1. GaB$_4$N$_4$P [#160]: PBEsol enthalpy of formation -0.54 eV atom⁻¹
2. L12 CrPd$_3$, +4.5% shear deformation between [110] and [001]: HSE06 (remark: not the ground state) net magnetic moment μ 0.86 μB per atom
3. B2Al4N3As3 [P3m1]: vdW-DF2 volume per atom 15.5 Å³ per atom
4. YAgS2 [P3m1]: PBEsol lowest zone-center optical phonon frequency (negative if imaginary) 66.41 1/cm, one-third of the trace of the high-frequency dielectric tensor 7.451, directionally averaged long-wavelength refractive index 2.730, n$_e$ − n$_o$ -0.029
5. Ba$_4$PoTe$_3$ [#221]: r2SCAN (remark: without LO-TO splitting) highest Γ-point phonon frequency 97 1/cm
6. Bi2H2ClI3 [P3m1]: LDA effective mass of electrons 0.28 m0
7. CaPdAg4 [F-43m]: OFR2 electronic density of states near the Fermi level (within about 0.2 eV) 0.261 states/eV per atom
8. NiPdAg2O4 [P2/m]: HSE06 bulk modulus 134 GPa
9. In$_4$NAs$_3$ [#156], constrained to the In$_4$NP$_3$ lattice: vdW-DF electronic density of states near the Fermi level (within about 0.2 eV) 0.093 states/eV per atom
10. In$_5$PAs$_2$Sb$_2$ [#12]: r2SCAN electronic density of states near the Fermi level (within about 0.2 eV) 0.470 states/eV per atom
11. Rb$_2$MgSiSe$_4$ [#121]: mBJ theoretical direct gap E$_g$,dir 3.720 eV
12. AgAs2F12 [P-1]: PET-MAD-S 1.6 (machine-learned potential) (remark: doubtful: it includes the strain energy of another functional's geometry) enthalpy of formation -2.06 eV atom⁻¹
13. NiO [#225]: rVV10 (remark: not the ground state) electronic density of states near the Fermi level (within about 0.4 eV) 0.480 states/eV per atom, spin polarization P close to the Fermi level -6.24 %, frequency of the highest optical mode at Γ in the computed cell 364.9 1/cm, maximum atom-resolved spin moment 1.516 μB [measured: ordered moment = 1.77 μB (rocksalt (cubic), antiferromagnetic, for Ni)]
14. alpha-Sn, +1% (111) biaxial strain: PET-MAD-S 1.6 (machine-learned potential) volume per atom 36.2 Å³ per atom [measured: unstrained Sn (Fd-3m): volume = 34.19 Å³/atom (diffraction)]
15. CuIn3Sb2Te2 [P-4m2]: PET-OMAD-S (machine-learned potential) lowest zone-center optical phonon frequency (negative if imaginary) 37.73 1/cm
16. WGeSi [Fdd2]: GAM electronic density of states near the Fermi level (within about 0.2 eV) 0.325 states/eV per atom